At the r²SCAN level, Al1 Ga1 S2 Se1 [#8] shows a harmonic average of the effective mass of holes over crystal directions of 1.051 m_e.
According to HSE06, Au2 Pd1 Zn2 [#166] has a density of states within about 0.2 eV of the Fermi energy of 0.186 states/eV per atom, a G_VRH of 44.62 GPa, a VRH Young's modulus of 120.3 GPa, a C11 of 222.6 GPa, a C12 of 116.3 GPa and a C13 of 90.24 GPa.
According to r²SCAN, Ge1 Hf1 N4 Sn2 [#8] has a shortest Ge nearest-neighbour distance of 1.828 Å and a longest Ge bond length in the first coordination shell of 1.894 Å.
At the GGA-PBEsol level, C2 Cr4 Ge1 La2 Si3 [#107] shows a bulk modulus K of 160 GPa.
According to BEEF-vdW, Ca2 O3 Zn1 [#71] has a calculated energy gap of 1.40 eV.
At the r2SCAN+D3(BJ) level, 2H-WSe2 [P63/mmc] (+3.6% shear strain between [11-20] and [0001]) shows a calculated lowest direct band-gap energy E_dir of 1.607 eV. In the lab, unstrained WSe2 (P63/mmc) shows a smallest direct gap of 1.62 eV (300 K, piezoreflectance).
According to WC, C1 Nb2 Zn1 [#194] ((10-10)-plane biaxial strain: +1%) has an average volume per atom of 14.4 Å³/atom.
According to PET-MAD-S 1.6 (machine-learned potential), Br2 Li4 O1 [#139] (+2.25% axial strain in the [110] direction) has an average volume per atom of 15.2 Å³/atom.
According to HSE06, HfZr2TiO8 [I-42m] (-1% biaxial strain in the (001) plane) has an average volume per atom of 10.8 Å³/atom.
According to optB86b-vdW, LaTiNi2 [Amm2] (on the lattice of LaScNi2) (remark: doubtful: the average over energy may be far from the value at the Fermi level itself, and can even change the other way) has a density of states within about 0.2 eV of the Fermi energy of 1.136 states/eV per atom.
At the r²SCAN level, LiAgAl2Se4 [I-42m] (remark: doubtful) shows a harmonic average of the effective mass of holes over crystal directions of 0.942 m_e.
At the HSE06 level, Li2CuVS3Se [Cm] shows a maximum phonon frequency at Γ (simulation cell) of 509.0 cm⁻¹ and a mixing energy relative to Cu3VS3Se and Li3VS3Se in the R3m structure of -3.860 meV/atom.